PdCo (space group R-3m) | r2SCAN meta-GGA (remark: not the ground state) | volume: 13.3 Å³ per atom
GeTiN2 (space group R-3m, No. 166), under an applied pressure of 15 GPa | WC | mean Fermi velocity: 3.177 10⁵ m/s
NaLaZr2O6 (space group P4/mmm) | PBE0@PBE | calculated smallest direct gap: 5.952 eV
ScSb3Se4Te2 (space group R3m) | PBE+D3(BJ) | calculated smallest direct gap: 0.175 eV
Co2Ir2NiCu3 (space group P1), -0.8% biaxial strain in the (001) plane | DFT (PBE) | density of states within about 0.4 eV of the Fermi level: 1.092 states/eV per atom | spin polarisation near the Fermi level: -37.07 % | largest spin moment on one atom: 1.823 μB | energy relative to the unstrained cell: 2.108 meV/atom | mean in-plane stress, positive in tension: -3.464 GPa
CsCl-type CsAu (space group Pm-3m), at 1 GPa | DFT (PBE) | electron effective mass: 0.25 electron masses
TiTaC2 (space group R-3m), +1% uniaxial strain along [0001] | DFT (PBE) | calculated band gap: 0.00 eV
CdO (space group Fm-3m), at 6 GPa | DFT (PBE) (remark: without LO-TO splitting) | highest zone-center phonon: 269 cm⁻¹; vs experiment: CdO (rocksalt, Fm-3m) at ambient pressure: highest zone-centre phonon = 262 cm⁻¹ (infrared measurements)
KMgBi (space group P4/nmm, No. 129) | DFT-LDA | electron effective mass: 0.06 electron masses
WO3 (tungsten trioxide) (space group Cmcm, No. 63) | r2SCAN meta-GGA | volume: 14.0 Å³ per atom; vs experiment: WO3 (P21/c): volume = 13.22 Å³/atom (diffraction)
VIrSi2 (space group Pmc21), -2% biaxial strain in the (001) plane | rev-vdW-DF2 | density of states within about 0.2 eV of the Fermi level: 0.519 states/eV per atom
ordered ZnGeAs0.5P1.5 (space group C2, No. 5), under an applied pressure of 1.5 GPa | SCAN | hole mass (harmonic mean over directions): 0.209 m_e